crystal	space group	case	theory	remark	result	expt.
CaTiO3	R-3	-	PET-OMAD-S (machine-learned potential)	-	isotropic shear modulus μ (Hill approximation) 61.84 GPa; Young's modulus E in the Hill approximation 162.0 GPa; second-order elastic constant C11 264.9 GPa; second-order elastic constant C12 130.3 GPa; second-order elastic constant C13 80.31 GPa; second-order elastic constant C33 197.9 GPa	CaTiO3 (perovskite, Pnma): shear modulus = 104 GPa (isotropic aggregate value)
GaBP2	P-4m2	-	PET-OMat-S (machine-learned potential)	-	isotropic shear modulus μ (Hill approximation) 75.67 GPa; Young's modulus E in the Hill approximation 184.7 GPa; second-order elastic constant C11 214.1 GPa; second-order elastic constant C12 39.75 GPa; second-order elastic constant C13 69.39 GPa; second-order elastic constant C33 207.9 GPa	-
TaZr₂TiN₄	P4/mmm	-	PET-OMat-S (machine-learned potential)	-	isotropic shear modulus μ (Hill approximation) 128.6 GPa; Young's modulus E in the Hill approximation 332.4 GPa; second-order elastic constant C11 536.9 GPa; second-order elastic constant C12 135.2 GPa; second-order elastic constant C13 130.2 GPa; second-order elastic constant C33 535.1 GPa	-
Mg2HgSSe2	I-4m2	-	PET-OMat-S (machine-learned potential)	-	isotropic shear modulus μ (Hill approximation) 16.68 GPa; Young's modulus E in the Hill approximation 44.70 GPa; second-order elastic constant C11 75.03 GPa; second-order elastic constant C12 27.92 GPa; second-order elastic constant C13 40.18 GPa; second-order elastic constant C33 54.84 GPa	-
RuCuAl₄	I422	-	PET-OMAD-S (machine-learned potential)	doubtful: the cell is unstable against strain in DFT	isotropic shear modulus μ (Hill approximation) 28.84 GPa; Young's modulus E in the Hill approximation 78.82 GPa; second-order elastic constant C11 133.4 GPa; second-order elastic constant C12 125.4 GPa; second-order elastic constant C13 50.20 GPa; second-order elastic constant C33 169.7 GPa	-
2H-CuInO2	P63/mmc	-	PET-OMAD-S (machine-learned potential)	-	isotropic shear modulus μ (Hill approximation) 31.49 GPa; Young's modulus E in the Hill approximation 87.53 GPa; second-order elastic constant C11 176.2 GPa; second-order elastic constant C12 80.13 GPa; second-order elastic constant C13 101.7 GPa; second-order elastic constant C33 331.8 GPa	-
zinc blende ZnS	-	-1.2% isotropic strain within the (001) plane	PBEsol	-	isotropic shear modulus μ (Hill approximation) 34.36 GPa; Young's modulus E in the Hill approximation 90.61 GPa; E_strain 2.076 meV per atom; polycrystalline Poisson's ratio ν (Hill average) 0.319; aggregate compressional wave velocity VP 5.501 km/s	unstrained ZnS (cubic, F-43m): shear modulus = 33 GPa (polycrystal, 293 K, isotropic average from single-crystal data); unstrained ZnS (zincblende, F-43m): Young's modulus = 75 GPa, Poisson's ratio = 0.318 (polycrystal, CVD multispectral grade); unstrained ZnS (β, F-43m): longitudinal speed of sound = 5.51 km/s
rock salt BaS	Fm-3m	under 0.5 GPa pressure	LDA	-	isotropic shear modulus μ (Hill approximation) 27.95 GPa; Young's modulus E in the Hill approximation 71.38 GPa; second-order elastic constant C11 122.4 GPa; second-order elastic constant C12 18.74 GPa; second-order elastic constant C44 18.01 GPa	-
wurtzite BP	-	under 16 GPa pressure	LDA	-	isotropic shear modulus μ (Hill approximation) 184.9 GPa; Young's modulus E in the Hill approximation 438.7 GPa; second-order elastic constant C11 512.5 GPa; second-order elastic constant C12 111.9 GPa; second-order elastic constant C13 65.78 GPa	BP (F-43m) at ambient pressure: shear modulus = 136 GPa, Young's modulus = 324 GPa
ordered Ta₀.₂₅Nb₀.₇₅P	C2	-	PBE	-	isotropic shear modulus μ (Hill approximation) 114.4 GPa; Young's modulus E in the Hill approximation 286.8 GPa; maximum phonon frequency at Γ (simulation cell) 399.8 cm⁻¹; enthalpy of mixing ΔH_mix from the I41md end members NbP and TaP -1.238 meV per atom; polycrystalline Poisson's ratio ν (Hill average) 0.253; aggregate compressional wave velocity VP 6.752 km/s	-
TiHfCN	P4/mmm	-	MACE-MPA-0 (machine-learned potential)	-	isotropic shear modulus μ (Hill approximation) 192.1 GPa; Young's modulus E in the Hill approximation 467.4 GPa; second-order elastic constant C11 545.2 GPa; second-order elastic constant C12 177.2 GPa; second-order elastic constant C13 114.1 GPa; second-order elastic constant C33 573.1 GPa	-
CaCd₂As₂	P-3m1	-	PBEsol	-	isotropic shear modulus μ (Hill approximation) 31.77 GPa; Young's modulus E in the Hill approximation 80.10 GPa; second-order elastic constant C11 109.9 GPa; second-order elastic constant C12 39.60 GPa; second-order elastic constant C13 30.68 GPa	-
chalcopyrite AgAlSe₂	-	-	PET-OMAD-S (machine-learned potential)	-	isotropic shear modulus μ (Hill approximation) 13.85 GPa; Young's modulus E in the Hill approximation 38.54 GPa; second-order elastic constant C11 74.81 GPa; second-order elastic constant C12 54.96 GPa; second-order elastic constant C13 51.35 GPa; second-order elastic constant C33 69.15 GPa	-
LiBeSb	P4/nmm	-	PET-OMAD-S (machine-learned potential)	-	isotropic shear modulus μ (Hill approximation) 21.72 GPa; Young's modulus E in the Hill approximation 55.73 GPa; second-order elastic constant C11 108.7 GPa; second-order elastic constant C12 23.27 GPa; second-order elastic constant C13 18.38 GPa; second-order elastic constant C33 61.87 GPa	-
Ca₂Sb	I4/mmm	-	PET-OMAD-S (machine-learned potential)	-	isotropic shear modulus μ (Hill approximation) 26.69 GPa; Young's modulus E in the Hill approximation 64.14 GPa; second-order elastic constant C11 64.59 GPa; second-order elastic constant C12 15.80 GPa; second-order elastic constant C13 17.53 GPa; second-order elastic constant C33 96.97 GPa	-
half-Heusler YPtSb	-	-	PBEsol	-	isotropic shear modulus μ (Hill approximation) 53.30 GPa; Young's modulus E in the Hill approximation 137.8 GPa; second-order elastic constant C11 180.3 GPa; second-order elastic constant C12 75.98 GPa; second-order elastic constant C44 54.06 GPa; polycrystalline Poisson's ratio ν (Hill average) 0.293	-
CuAu-ordered InGaP2	P-4m2	-	PET-OMAD-S (machine-learned potential)	-	isotropic shear modulus μ (Hill approximation) 34.55 GPa; Young's modulus E in the Hill approximation 89.13 GPa; maximum phonon frequency at Γ (simulation cell) 334.4 cm⁻¹; enthalpy of mixing ΔH_mix from the F-43m end members InP and GaP 21.75 meV per atom; polycrystalline Poisson's ratio ν (Hill average) 0.290; aggregate compressional wave velocity VP 5.086 km/s	-
BaSr	Pm-3m	-	PET-OMAD-S (machine-learned potential)	-	isotropic shear modulus μ (Hill approximation) 5.44 GPa; Young's modulus E in the Hill approximation 13.79 GPa; maximum phonon frequency at Γ (simulation cell) 90.05 cm⁻¹; mixing enthalpy (reference states: Ba and Sr, both in space group Im-3m) 1.354 meV per atom; polycrystalline Poisson's ratio ν (Hill average) 0.269	-
PbTiS₃	P4mm	-	PBEsol	-	isotropic shear modulus μ (Hill approximation) 13.45 GPa; Young's modulus E in the Hill approximation 35.42 GPa; second-order elastic constant C11 82.32 GPa; second-order elastic constant C12 47.17 GPa; second-order elastic constant C13 28.66 GPa; second-order elastic constant C33 22.10 GPa	-
ordered Si₀.₅Ge₀.₂₅Sn₀.₂₅	P-4m2	+1% isotropic strain within the (001) plane	PBEsol	-	isotropic shear modulus μ (Hill approximation) 44.69 GPa; Young's modulus E in the Hill approximation 109.3 GPa; second-order elastic constant C11 128.8 GPa; second-order elastic constant C12 22.39 GPa; second-order elastic constant C13 45.18 GPa; second-order elastic constant C33 107.8 GPa	-
double perovskite Cs₂AgInBr₆	-	-	PET-OMAD-S (machine-learned potential)	-	isotropic shear modulus μ (Hill approximation) 10.21 GPa; Young's modulus E in the Hill approximation 27.17 GPa; second-order elastic constant C11 44.51 GPa; second-order elastic constant C12 17.96 GPa; second-order elastic constant C44 8.55 GPa; polycrystalline Poisson's ratio ν (Hill average) 0.331	-
half-Heusler TiIrSb	-	-	PET-OMAD-S (machine-learned potential)	-	isotropic shear modulus μ (Hill approximation) 45.04 GPa; Young's modulus E in the Hill approximation 124.6 GPa; second-order elastic constant C11 228.4 GPa; second-order elastic constant C12 152.6 GPa; second-order elastic constant C44 50.53 GPa; polycrystalline Poisson's ratio ν (Hill average) 0.383	-
WRuGe2	Fm-3m	-	PET-MAD-S 1.6 (machine-learned potential)	-	isotropic shear modulus μ (Hill approximation) 68.47 GPa; Young's modulus E in the Hill approximation 184.0 GPa; second-order elastic constant C11 275.5 GPa; second-order elastic constant C12 156.1 GPa; second-order elastic constant C44 75.04 GPa; polycrystalline Poisson's ratio ν (Hill average) 0.344	-
GaF3	R-3c	-	PBEsol	-	isotropic shear modulus μ (Hill approximation) 45.41 GPa; Young's modulus E in the Hill approximation 98.78 GPa; second-order elastic constant C11 85.57 GPa; second-order elastic constant C12 -17.48 GPa; second-order elastic constant C13 35.98 GPa; second-order elastic constant C33 132.6 GPa	-
α-Hf	-	under 4.5 GPa pressure	PET-OMAD-S (machine-learned potential)	-	isotropic shear modulus μ (Hill approximation) 48.21 GPa; Young's modulus E in the Hill approximation 126.3 GPa; second-order elastic constant C11 173.0 GPa; second-order elastic constant C12 74.13 GPa; second-order elastic constant C13 75.97 GPa; second-order elastic constant C33 200.8 GPa	Hf (P63/mmc) at ambient pressure: C12 = 74.5 GPa (single crystal); Hf (hcp, P63/mmc) at ambient pressure: shear modulus = 56 GPa (polycrystal, 298 K), C13 = 65.8 GPa (single crystal, 73 K, contains 4.1 mass% Zr), C33 = 200.8 GPa (single crystal, 173 K, contains 4.1 mass% Zr); Hf (hexagonal, P63/mmc) at ambient pressure: Young's modulus = 138 GPa (298 K); Hf (α, hcp, P63/mmc) at ambient pressure: C11 = 181.1 GPa (single crystal, 298 K, adiabatic)
BeSO₄	I-4	-	PBEsol	-	isotropic shear modulus μ (Hill approximation) 33.32 GPa; Young's modulus E in the Hill approximation 74.03 GPa; second-order elastic constant C11 80.99 GPa; second-order elastic constant C12 -22.36 GPa; second-order elastic constant C13 24.91 GPa	-
TiTaIr₂	P4/mmm	-	PET-OMat-S (machine-learned potential)	-	isotropic shear modulus μ (Hill approximation) 93.58 GPa; Young's modulus E in the Hill approximation 248.6 GPa; second-order elastic constant C11 400.2 GPa; second-order elastic constant C12 137.4 GPa; second-order elastic constant C13 183.5 GPa; second-order elastic constant C33 362.9 GPa	-
SrAgTeF	P4/nmm	-	PET-OMAD-S (machine-learned potential)	-	isotropic shear modulus μ (Hill approximation) 21.06 GPa; Young's modulus E in the Hill approximation 55.59 GPa; second-order elastic constant C11 90.79 GPa; second-order elastic constant C12 35.08 GPa; second-order elastic constant C13 40.36 GPa; second-order elastic constant C33 58.50 GPa	-
cubic SrF2	Fm-3m	-	LDA	-	isotropic shear modulus μ (Hill approximation) 37.88 GPa; Young's modulus E in the Hill approximation 99.02 GPa; second-order elastic constant C11 139.8 GPa; second-order elastic constant C12 58.27 GPa; second-order elastic constant C44 36.07 GPa; polycrystalline Poisson's ratio ν (Hill average) 0.307	shear modulus = 35 GPa (cubic, polycrystal, 293 K), Young's modulus = 88 GPa (298 K), C11 = 124 GPa (single crystal), C12 = 45 GPa (cubic, single crystal, 298 K), C44 = 31.28 GPa (fluorite, single crystal, 300 K, ultrasonic), Poisson's ratio = 0.288 (260 K, Hill average of single-crystal elastic constants)
ZrWN	P3m1	on the lattice of ZrWC	PET-OMat-S (machine-learned potential)	-	isotropic shear modulus μ (Hill approximation) 77.50 GPa; Young's modulus E in the Hill approximation 204.5 GPa; second-order elastic constant C11 319.8 GPa; second-order elastic constant C12 95.88 GPa; second-order elastic constant C13 134.5 GPa; second-order elastic constant C33 331.8 GPa	-
BaSrNBr	P2/m	-	PET-OMAD-S (machine-learned potential)	-	isotropic shear modulus μ (Hill approximation) 21.40 GPa; Young's modulus E in the Hill approximation 54.81 GPa; maximum phonon frequency at Γ (simulation cell) 367.4 cm⁻¹; enthalpy of mixing ΔH_mix from the R-3m end members Sr₂NBr and Ba₂NBr 29.95 meV per atom; polycrystalline Poisson's ratio ν (Hill average) 0.280; aggregate compressional wave velocity VP 3.738 km/s	-
Al4Sb3P	P-43m	-	PET-OMAD-S (machine-learned potential)	-	isotropic shear modulus μ (Hill approximation) 29.59 GPa; Young's modulus E in the Hill approximation 75.75 GPa; maximum phonon frequency at Γ (simulation cell) 361.4 cm⁻¹; enthalpy of mixing ΔH_mix from the F-43m end members AlSb and AlP 39.78 meV per atom; polycrystalline Poisson's ratio ν (Hill average) 0.280; empirically estimated Vickers hardness 4.468 GPa	-